Simulation summary

At the GGA-PBEsol level, Sn3N4 (space group I-43d) (at 20 GPa) shows a density of 8.764 g/cm³, a ⟨d_NN⟩ of 2.072 Å and a d_min(Sn–any atom) of 2.072 Å. When Sn3N4 (γ, spinel, Fd-3m) at ambient pressure is measured, the density is 7.42 g/cm³.
At the GGA-PBEsol level, double perovskite Cs2AgInBr6 (space group Fm-3m) shows a density of 4.944 g/cm³, a ⟨d_NN⟩ of 2.935 Å, a cell length a of 10.91 Å and a mean distance between the indium site and the 6 closest atoms of 2.696 Å. In the lab, it shows a = 11 Å (cubic double perovskite, powder, XRD).
At the GGA-PBEsol level, cubic NiTa2 (space group Fm-3m, cubic) (-1.6% uniaxial strain parallel to [001]) shows a density of 13.76 g/cm³, a ⟨d_NN⟩ of 2.545 Å, a shortest Ta nearest-neighbour distance of 2.545 Å, a d_max from Ta to its first coordination shell of 2.545 Å and an average strain perpendicular to the loading direction of 0.593 %.
At the LDA level, rhombohedral NiZnTe2 (space group R3m, rhombohedral) shows a density of 6.567 g/cm³, a ⟨d_NN⟩ of 2.466 Å, a cell length a of 4.067 Å, a c lattice constant of 20.09 Å and a mean distance between the nickel site and the 4 closest atoms of 2.441 Å.
At the GGA-PBE level, orthorhombic ordered AgHgCl1.5Br0.5 (space group Pmm2, orthorhombic) shows a density of 6.114 g/cm³, a ⟨d_NN⟩ of 2.716 Å, a cell length a of 4.264 Å, a b-axis length of 5.425 Å and a mean distance between the mercury site and the 6 closest atoms of 3.211 Å.
According to GGA-PBEsol, rhombohedral NiAl (space group R-3m, rhombohedral) has a density of 5.832 g/cm³, a ⟨d_NN⟩ of 2.482 Å, a cell length a of 2.701 Å and a mean distance between the nickel site and the 12 closest atoms of 2.591 Å. As measured, NiAl (Pm-3m) has a density of 5.86 g/cm³.
At the GGA-PBEsol level, tetragonal TaVO4 (space group P-421m, tetragonal) shows a density of 7.548 g/cm³, a ⟨d_NN⟩ of 1.968 Å, a cell length a of 4.677 Å, a c lattice constant of 5.951 Å and a mean distance between the vanadium site and the 6 closest atoms of 1.987 Å.
According to r²SCAN, tetragonal AuInSe2 (space group I4/mcm, tetragonal) has a density of 8.300 g/cm³, a ⟨d_NN⟩ of 2.760 Å, a cell length a of 7.530 Å, a c lattice constant of 6.630 Å and a mean distance between the gold site and the 10 closest atoms of 3.224 Å.
According to PBE+D3(BJ), VSe2 (space group P-3m1) (remark: not the ground state) has a density of 6.153 g/cm³, a ⟨d_NN⟩ of 2.470 Å, a cell length a of 3.299 Å, a c lattice constant of 5.980 Å and a mean distance between the vanadium site and the 6 closest atoms of 2.470 Å. Experiment gives it a = 3.356, c = 6.104 Å (1T trigonal, powder X-ray diffraction).
According to GGA-PBE, trigonal W2Ta (space group P-3m1, trigonal) has a density of 18.16 g/cm³, a ⟨d_NN⟩ of 2.781 Å, a cell length a of 4.552 Å, a c lattice constant of 2.797 Å and a mean distance between the tantalum site and the 8 closest atoms of 2.796 Å.
At the r²SCAN level, monoclinic ordered W0.75Mo0.25O3 (space group Cm, monoclinic) (at 7.5 GPa) shows a density of 6.458 g/cm³ and a volume change of -3.955 %.
At the GGA-PBE level, monoclinic Ga5BAs6 (space group Cm, monoclinic) shows a density of 5.083 g/cm³, a ⟨d_NN⟩ of 2.324 Å, a cell length a of 6.860 Å, a b-axis length of 11.90 Å, a c lattice constant of 6.858 Å and a lattice angle β of the conventional cell of 109.3 degrees.